DFT results

DFT-LDA run on Zn2Ga2Sn2BiSb5 in C2 finished: calculated electronic band gap = 0.00 eV
r²SCAN+rVV10+SOC run on orthorhombic magnesium mercury zinc telluride MgHg2ZnTe4 in Pmm2, No. 25 finished: cell volume per atom = 32.5 Å³ per atom
DFT (PBEsol) run on orthorhombic ordered GaP0.25Sb0.75 in Amm2, No. 38 finished: lowest zone-center optical phonon frequency (negative if imaginary) = 39.10 cm-1, isotropic average of the lattice thermal conductivity tensor at 300 K = 14.94 W/(m·K), directionally averaged lattice thermal conductivity at 300 K without isotope scattering = 15.21 W/(m·K)
HSE06 hybrid DFT run on trigonal ordered Sn0.375Ge0.25Si0.375 in P3m1, No. 156, 0.5 GPa finished: electronic density of states near the Fermi level (within about 0.2 eV) = 0.097 states/eV per atom
TM run on hexagonal NbZrCGe in P-6m2, No. 187 finished: calculated electronic band gap = 0.00 eV
r²SCAN+rVV10 run on rhombohedral AlSiTe in R-3m, No. 166, strained +3% in shear between [1-100] and [0001] finished: strain-induced change in total energy = 0.995 meV/atom, τ_shear = 0.417 GPa
DFT (PBEsol) run on tetragonal CuAuSn intermetallic in I4/mmm, No. 139, +4.5% uniaxial deformation along [110], cell otherwise fixed finished: calculated electronic band gap = 0.00 eV
HSE06 hybrid DFT run on GaAl2N3 in Imm2, at 20 GPa finished: calculated electronic band gap = 4.58 eV [measured: GaAl2N3 (alloy, P63mc): band gap = 4.87 eV (film, optical transmittance and reflectance)]
LAK run on Mn2Bi in P4/nmm (remark: not the ground state) finished: electronic density of states near the Fermi level (within about 0.2 eV) = 0.729 states/eV per atom, DOS spin polarization near E_F = -49.45 %, largest on-site spin moment = 4.065 μ_B
PET-MAD-S 1.6 (machine-learned potential) run on rhombohedral Ga3Al2AsSb4 in R3m, No. 160 finished: lowest zone-center optical phonon frequency (negative if imaginary) = 34.58 cm-1
DFT (PBEsol) run on cubic Cs2NaAlF6 in Fm-3m, No. 225, biaxial ε_∥ = +2%, (001) plane (remark: without LO-TO splitting) finished: highest optical phonon frequency at Γ = 524 cm-1
PBEsol+SOC run on ScAg5Si in P4/mmm, on the lattice of ScPt5Si finished: calculated electronic band gap = 0.00 eV
PBE0 run on tetragonal cadmium silicon phosphide in I-42d, No. 122 finished: calculated electronic band gap = 2.68 eV [measured: band gap = 2.25 eV]
PET-OMat-S (machine-learned potential) run on Ni2GeSi in Pmn21 finished: bulk modulus B = 149 GPa
HISS run on cubic Rh3In intermetallic in Pm-3m, No. 221 (remark: without LO-TO splitting) finished: highest optical phonon frequency at Γ = 233 cm-1
MACE-MPA-0 (machine-learned potential) run on R-phase bismuth ferrite, biaxial ε_∥ = -1%, (0001) plane (remark: without LO-TO splitting) finished: highest optical phonon frequency at Γ = 540 cm-1 [measured: unstrained BiFeO3 (R3c): highest zone-centre phonon = 598.84 cm⁻¹ (E mode, highest Raman-active mode)]
HSEsol run on monoclinic silver phosphide Ag3P11 in Cm, No. 8 finished: calculated electronic band gap = 1.37 eV
HISS run on tetragonal ordered Ga0.8Al0.2As in I-4, No. 82 finished: calculated electronic band gap = 2.18 eV [measured: Ga0.8Al0.2As (alloy, F-43m): band gap = 1.76 eV (film, low temperature, -400 mV bias, photocurrent onset)]
r2SCAN meta-GGA run on rhombohedral titanium aluminum nitride Ti2AlN in R3m, No. 160 finished: electronic density of states near the Fermi level (within about 0.4 eV) = 0.429 states/eV per atom
r2SCAN meta-GGA run on hexagonal barium palladium oxide BaPdO3 in P63mc, No. 186, -1.2% axial strain in the [11-20] direction finished: lowest zone-center optical phonon frequency (negative if imaginary) = 74.10 cm-1, average ε_∞ = 5.325, n_avg (long-wavelength limit, mean over directions) = 2.308
r2SCAN meta-GGA run on rhombohedral lithium yttrium selenide LiYSe2 in R3m, No. 160 finished: ρ_calc = 4.344 g/cm^3, mean nearest-neighbour distance = 2.822 angstrom, lattice parameter along the a axis = 4.031 angstrom, unit-cell edge length c = 20.68 angstrom, average of the 6 shortest interatomic distances from the Li site = 2.944 angstrom
DFT (PBEsol) run on tetragonal zirconium niobium selenide ZrNbSe4 in I-4m2, No. 119, -1.5% axial strain in the [001] direction finished: lattice parameter along the a axis = 5.181 angstrom, unit-cell edge length c = 9.995 angstrom, ρ_calc = 6.189 g/cm^3, mean nearest-neighbour distance = 2.594 angstrom, shortest Nb–neighbor distance in the first coordination shell = 2.596 angstrom, longest Nb–neighbour distance in the first coordination sphere = 2.606 angstrom
r²SCAN+D3(BJ) run on Cu in R-3m finished: electronic density of states near the Fermi level (within about 0.2 eV) = 0.284 states/eV per atom, mean carrier speed at the Fermi energy = 10.72 10⁵ m/s, unscreened plasma energy averaged over polarisation directions = 8.959 eV, Drude ħω_p (ab-plane component) = 8.916 eV, c-axis Drude plasma frequency = 9.044 eV, directionally averaged resistivity–mean free path product = 6.773 10⁻¹⁶ Ω m² [measured: Cu (Fm-3m): plasma energy = 9.3 eV (bulk, Drude parameter), plasma energy = 9.3 eV (bulk); Cu (phase not stated): plasma energy = 8.8 eV (Drude model parameter)]
r2SCAN meta-GGA run on orthorhombic cesium magnesium zinc arsenide CsMgZn3As3 in Pmm2, No. 25 finished: formation enthalpy = -0.52 eV/atom
r²SCAN+D3(BJ)-ATM+SOC run on rhombohedral Y2CSe in R-3m, No. 166 finished: electronic density of states near the Fermi level (within about 0.4 eV) = 0.056 states/eV per atom
r²SCAN+D3(BJ) run on triclinic As2OSeS in P1, No. 1, biaxial ε_∥ = -0.8%, (010) plane finished: cell volume per atom = 21.3 Å³ per atom
HSE06 hybrid DFT run on rhombohedral BeZn3S3Se in R3m, No. 160 finished: calculated E_g^dir = 3.005 eV
r2SCAN meta-GGA run on orthorhombic CdZn3S2Se2 in Amm2, No. 38 finished: lowest zone-center optical phonon frequency (negative if imaginary) = 42.71 cm-1, isotropic average of the lattice thermal conductivity tensor at 300 K = 8.188 W/(m·K), directionally averaged lattice thermal conductivity at 300 K without isotope scattering = 8.452 W/(m·K)
r2SCAN meta-GGA run on orthorhombic MoPt2 intermetallic in Immm, No. 71, -0.5% axial strain in the [100] direction finished: lowest zone-center optical phonon frequency (negative if imaginary) = 108.3 cm-1
DFT-LDA run on rhombohedral CaC6 finished: cell volume per atom = 10.0 Å³ per atom
HSE06 hybrid DFT run on tetragonal zirconium niobium titanium germanide ZrNbTi2Ge2 in I4mm, No. 107 finished: calculated electronic band gap = 0.00 eV
r2SCAN meta-GGA run on orthorhombic Ag2SbOF5 in Imm2, No. 44 (remark: doubtful) finished: orientationally averaged effective hole mass (harmonic average) = 8.910 m₀